Simulation summary

Cd4 Mg1 S4 Se1 [R3m] by DFT-HSE06 => density ρ 4.420 g/cc, nearest-neighbor distance averaged over all atoms 2.530 Å, unit cell dimension a 4.166 Å, length of lattice vector c 51.07 Å, average Mg-site bond length (4 nearest neighbors) 2.492 Å
As2 Ba1 Cd1 Cu1 [I-4m2] by PET-OMAD-S (machine-learned potential) => elastic stiffness constant C44 21.54 GPa, VRH Poisson's ratio 0.319, longitudinal sound speed in the polycrystalline material 3.573 km/s, polycrystalline shear wave velocity 1.842 km/s, θD^el 217.2 K
Al2 Cu2 Hf1 Pd2 Zr1 [P-4m2] by PET-OMAD-S (machine-learned potential) => mean atomic volume 15.5 Å³/atom
ottemannite Sn2S3 [Pnma] by DFT-HSE06 => computed smallest valence-to-conduction band gap at the same k-point 1.331 eV
Al5 As1 P4 [I-4m2] by PET-OMAD-S (machine-learned potential) => isotropic shear modulus μ (Hill approximation) 41.24 GPa, Hill-averaged Young's modulus 105.5 GPa, elastic stiffness constant C11 143.1 GPa, elastic stiffness constant C12 34.91 GPa, elastic stiffness constant C13 61.13 GPa, elastic stiffness constant C33 116.2 GPa
Al1 O8 Sc1 Ta2 [Imm2] by CAM-B3LYP => computed smallest valence-to-conduction band gap at the same k-point 7.587 eV
La3 Tl2 [Immm] by DFT-r2SCAN => DOS within ~0.4 eV of EF 0.941 states/eV per atom, largest normal-mode wavenumber at the simulation cell's Brillouin-zone center 117.0 cm^-1
RhIr3 [Cmmm] by DFT-PBEsol => DOS within ~0.2 eV of EF 1.030 states/eV per atom, average vF 6.059 10⁵ m/s, Drude plasma energy ħω_p averaged over directions 9.935 eV, product of resistivity and electron mean free path, averaged over directions 3.777 10⁻¹⁶ Ω m²
Sc3As2 [R-3m] by HISS => mean atomic volume 22.8 Å³/atom [experiment: Sc3As2 (Pnma): volume 20.49 Å³/atom (diffraction)]
ZrTiSe4 [P2/m] by rVV10 (remark: without LO-TO splitting) => maximum zone-center phonon frequency (no LO-TO splitting) 264 cm^-1
Al1 Ir1 [Pm] by DFT-HSE06 => computed bandgap energy 0.00 eV
Cd1 Pb2 S2 Se1 [C2/c] by DFT-r2SCAN => density ρ 7.268 g/cc, nearest-neighbor distance averaged over all atoms 2.815 Å, unit cell dimension a 7.253 Å, cell parameter along the b axis 12.48 Å, length of lattice vector c 7.260 Å, lattice parameter β (conventional cell) 111.3 °
Rb2TiBr4Cl2 [I4/mmm] by PET-OMAD-S (machine-learned potential) => incompressibility 13 GPa
Sr4 Te3 [R-3m], under uniaxial strain of +2% in the [11-20] direction, other dimensions fixed by DFT-r2SCAN => lowest Γ-point phonon frequency excluding acoustic modes (imaginary reported as negative) 36.67 cm^-1
Ag2 Ca1 S1 Se3 Si1 [P1] by DFT-HSE06 => largest normal-mode wavenumber at the simulation cell's Brillouin-zone center 502.9 cm^-1
Al2 Ta2 Ti1 [P4/mbm] by MACE-MPA-0 (machine-learned potential) => incompressibility 191 GPa